Ni2PtSn4 (R-3m) was studied in r2SCAN+rVV10, where its magnetic moment equals 0.00 μ_B/atom.
Within r²SCAN, cubic TiCo$_{7}$ (#225) is found to have a rigidity modulus of 101 GPa and an elastic modulus of 257 GPa.
Within r²SCAN, monoclinic Ca$_{3}$Al$_{2}$TiSi$_{3}$O$_{13}$F$_{2}$ (#9) is found to have a density of 3.46 g/cm³, an energy relative to the most stable decomposition products of 0 meV atom⁻¹ and an E$_{coh}$ per atom of 6.35 eV per atom.
Within HSE06, Hg2GeTe4 (I-4) is found to have a calculated energy gap of 0.80 eV. When Hg2GeTe4 (I-4) is measured, the band gap is 0.4 eV (polycrystal, Goldsmid-Sharp estimate from the measured Seebeck maximum).
A (103)-oriented surface of tetragonal Mg$_{2}$ZrSn (#129) was studied in r²SCAN, where its workfunction equals 3.63 eV.
Within r²SCAN, v$_\text{Se}^{0}$ in hexagonal KMo$_{3}$Se$_{3}$ (#176) is found to have a M$_{tot}$(with vacancy) − M$_{tot}$(pristine) of 0.00 μ_B.
Within r²SCAN, orthorhombic MgZnGe (#62) is found to have a rigidity modulus of 29 GPa and an elastic modulus of 77 GPa.
Within r2SCAN+rVV10, Ca2P6O17 (P21) is found to have a rigidity modulus of 22 GPa and an elastic modulus of 56 GPa.
Within r2SCAN+rVV10, monoclinic Sr$_{3}$Al$_{2}$O$_{6}$ (#4) is found to have a rigidity modulus of 32 GPa and an elastic modulus of 85 GPa.
rhombohedral TlBiS$_{2}$ (#166) was studied in HSE06 with spin-orbit coupling, where its calculated energy gap equals 0.37 eV. In the lab, TlBiS2 (R-3m) shows a band gap of 0.4 eV.
Sc$_\text{Hf}$ in tetragonal Sr$_{2}$HfO$_{4}$ (#138) was studied in r2SCAN, against HSE06's band edges, where its acceptor ionization energy equals 1.15 eV and its depth ΔE of the deepest defect level from the closer of E$_{c}$ and E$_{v}$ equals 1.15 eV.
A (110)-oriented surface of orthorhombic Ca$_{4}$Ag$_{3}$Zn (#25) was studied in r2SCAN+rVV10, where its surface energy equals 0.80 J/m^2.